Simulation summary

Formula	Symmetry	System	Functional	Volume [Å³/atom]	lab value
orthorhombic Ta2W3	Fmmm	-1.2% equibiaxial strain in (010)	GGA-PBEsol	16.2	-
berlinite AlPO4	-	under 15 GPa	GGA-PBE	10.4	AlPO4 (P3121) at ambient pressure: volume 12.86 Å³/atom (diffraction)